First-principles data

Formula & Symmetry & measured & Method & Cell volume per atom [Å3/atom] \\
\hline
MgPdGa & No. 189 & - & r2SCAN & 16.2 \\
Ag4Hg2Sn2Se3S5 & P1 & - & PBEsol & 25.1 \\
ScInZnSe3 & No. 63 & - & PBEsol & 23.4 \\
Ti2ZnN & P63/mmc & - & PET-MAD-S 1.6 (machine-learned potential) & 12.8 \\
InBP2 & No. 160 & - & PBEsol & 17.8 \\
LiCl (lithium chloride) & No. 136 & LiCl (Fm-3m): volume 17.00 Å³/atom (diffraction) & MACE-MPA-0 (machine-learned potential) & 22.4 \\
Rb4TeSSe4 & Cm & - & r2SCAN & 35.1 \\
AgIn8 & No. 139 & - & PBEsol & 24.2 \\
CdZn3S4 & No. 160 & - & r2SCAN & 20.9 \\
Ca3MgS4 & Cmmm & - & PBEsol & 21.2 \\
V5Ni & No. 65 & - & MEAM (force field) & 13.2 \\
Pb8Se3Te2S3 & P2/m & - & PET-MAD-S 1.6 (machine-learned potential) & 30.0 \\